Co_Ni (next to 9 Ni and 3 Pd) in PtPdNi2 (space group R-3m, No. 166) (25% Co doping) was studied in AM05, where its D(E) averaged from about 0.4 eV below to about 0.4 eV above EF equals 1.433 states/eV per atom, its spin polarisation near the Fermi level equals -44.43 %, its net μ_spin per cell equals 4.313 μ_B and its largest local spin magnetic moment μ_spin equals 1.845 μ_B.

Within WC, Mn3Pt (space group Pm-3m, No. 221) is found to have a D(E) averaged from about 0.2 eV below to about 0.2 eV above EF of 1.155 states/eV per atom, an average Fermi velocity of 3.688 10⁵ m/s, a spin polarisation near the Fermi level of 16.72 % and a largest local spin magnetic moment μ_spin of 0.597 μ_B. Measurements on it find an ordered moment of 3 μB (for Mn, give or take 0.3, at 77 K, by neutron diffraction, on a powder).

Within r²SCAN, WRu3CoSi5 (space group P4mm, No. 99) is found to have an a-axis length of 2.911 Å, a c-axis lattice parameter of 14.51 Å, a ρ_calc of 9.265 g cm⁻³, a mean nearest-neighbor separation of 2.501 Å and a minimum nearest-neighbour distance of 2.420 Å.

Bi_S (4-fold site) in silver aluminum disulfide (space group P3m1, No. 156) (5.56% Bi doping) was studied in HSE06, where its calculated largest gap near EF equals 0.709 eV, its calculated E_gap (HOMO-LUMO) equals 0.000 eV and its largest local spin magnetic moment μ_spin equals 0.306 μ_B. Experiment gives undoped AgAlS2 (chalcopyrite, I-42d) a band gap of 3.13 eV.

Within r²SCAN, a neutral Sc-on-Au antisite in ScNi2Au (space group P4/mmm) (32-atom cell, from the pure elements) is found to have a defect formation energy of 1.11 eV.

Within r²SCAN, Y6P5As (space group C2/m, No. 12) is found to have an a-axis length of 6.990 Å, a b lattice parameter of 12.11 Å and a c-axis lattice parameter of 6.990 Å.

The (100) surface of PtPd3Ni4 (space group I4/mmm) (7.5 Å film) was studied in PBEsol, where its D(E) averaged from about 0.2 eV below to about 0.2 eV above EF equals 1.642 states/eV per atom, its spin polarisation near the Fermi level equals -67.25 % and its largest local spin magnetic moment μ_spin equals 0.847 μ_B.

Neutral v_S in 2H-chromium disulfide (24-atom supercell, Cr-rich conditions) was studied in r2SCAN+rVV10 (remark: doubtful: the cells may be in different spin or electronic states, so their differences needn't come from the stated change), where its defect formation energy equals 0.43 eV.

Within HSE06, Zn_Al (next to 6 Ni) in Pt2Ni2Cu2Al9 (space group P-3m1, No. 164) (1 out of 27) is found to have a D(E) averaged from about 0.4 eV below to about 0.4 eV above EF of 0.181 states/eV per atom.

Within SevenNet-l3i5 (machine-learned potential), a (110)-oriented surface of Rh3Co7 (space group Amm2, No. 38) (slab thickness = 7.8 Å) is found to have a γ_surf of 2.36 J m-2.

Bi_S (site 2 of 3) in SnGeS3 (space group P21/c, No. 14) (1 out of 24) was studied in HSE06 (remark: doubtful), where its calculated largest gap near EF equals 0.969 eV. Measurements on undoped SnGeS3 (P21/c) find a band gap of 2.23 eV.

Within PBEsol, Zr_Hf (site 1 of 2) in CaHf3N4 (space group P63/mmc, No. 194) (16.7% Zr doping) is found to have a D(E) averaged from about 0.4 eV below to about 0.4 eV above EF of 0.230 states/eV per atom.